{"compound": "K3Li2HgF9 (potassium lithium mercury fluoride)", "space_group": "P-3m1", "method": "HSE06 hybrid DFT", "calculated direct band gap [eV]": 1.28, "calculated E_g (with SOC) [eV]": 1.22}
{"compound": "Mg2MnTa2O8 (magnesium manganese tantalum oxide)", "space_group": "C2/c", "method": "HSE06 hybrid DFT", "calculated direct band gap [eV]": 4.44, "calculated E_g (with SOC) [eV]": 4.38}
{"compound": "GaRbP4O12", "space_group": "C2/m", "method": "HSE06 hybrid DFT", "calculated direct band gap [eV]": 6.87, "calculated E_g (with SOC) [eV]": 6.87}
{"compound": "Cr3Nb(PO4)6", "space_group": "R3", "method": "HSE06 hybrid DFT", "calculated direct band gap [eV]": 0.93}
{"compound": "Mg3IrH5 (magnesium iridium hydride)", "space_group": "C2", "method": "HSE06 hybrid DFT", "calculated direct band gap [eV]": 1.80, "calculated E_g (with SOC) [eV]": 0.45, "calculated minimum vertical band gap in the presence of SOC [eV]": 1.80}
{"compound": "ZnCu2SiTe2S2", "space_group": "Fmm2", "method": "HSE06 hybrid DFT", "calculated direct band gap [eV]": 0.96, "calculated E_g (with SOC) [eV]": 0.95, "calculated minimum vertical band gap in the presence of SOC [eV]": 0.95}
{"compound": "K2CdTe2 (potassium cadmium telluride)", "space_group": "Ibam", "method": "HSE06 hybrid DFT", "calculated direct band gap [eV]": 2.74, "calculated E_g (with SOC) [eV]": 2.48, "calculated minimum vertical band gap in the presence of SOC [eV]": 2.48}
{"compound": "NiNb2O6 (nickel niobium oxide)", "space_group": "P4_2/mnm", "method": "HSE06 hybrid DFT", "calculated direct band gap [eV]": 3.64, "experiment": "NiNb2O6 (columbite-type orthorhombic, Pbcn): band gap = 2.2 eV"}
{"compound": "PaHCl2", "space_group": "P6_3/mmc", "method": "HSE06 hybrid DFT", "calculated direct band gap [eV]": 0.22}
{"compound": "Li3Rh2PuS6", "space_group": "C2/m", "method": "HSE06 hybrid DFT", "calculated direct band gap [eV]": 1.80}
{"compound": "VMoO5", "space_group": "Cm", "method": "GW (G0W0@r2SCAN)", "calculated direct band gap [eV]": 1.35, "calculated E_g (with SOC) [eV]": 1.25, "quasiparticle residue at the top of the valence band": 0.65, "quasiparticle residue at the bottom of the conduction band": 0.70, "experiment": "VMoO5 (P4/n): band gap = 1.6 eV (photoacoustic spectroscopy); VMoO5 (P4/n): optical gap = 0.9 eV (direct allowed extrapolation, lower of two edges, photoacoustic spectroscopy)"}
{"compound": "orthorhombic GeTe", "method": "HSE06 hybrid DFT", "calculated direct band gap [eV]": 0.60, "calculated E_g (with SOC) [eV]": 0.51, "calculated minimum vertical band gap in the presence of SOC [eV]": 0.51, "experiment": "GeTe (amorphous): optical gap = 0.7 eV (amorphous)"}
{"compound": "C5H2N4", "space_group": "Pca21", "method": "HSE06 hybrid DFT", "calculated direct band gap [eV]": 3.41, "calculated E_g (with SOC) [eV]": 3.41}
{"compound": "C12H16Cd5Cl2N28O2", "space_group": "P-1", "method": "r2SCAN+rVV10", "calculated direct band gap [eV]": 3.62}
{"compound": "Ba2TaO3N", "space_group": "Cmcm", "method": "HSE06 hybrid DFT", "calculated direct band gap [eV]": 1.98, "calculated E_g (with SOC) [eV]": 1.96, "calculated minimum vertical band gap in the presence of SOC [eV]": 1.96}
{"compound": "FeTaO4 (iron tantalum oxide)", "space_group": "Pbcn", "method": "HSE06 hybrid DFT", "calculated direct band gap [eV]": 3.61, "calculated E_g (with SOC) [eV]": 3.46}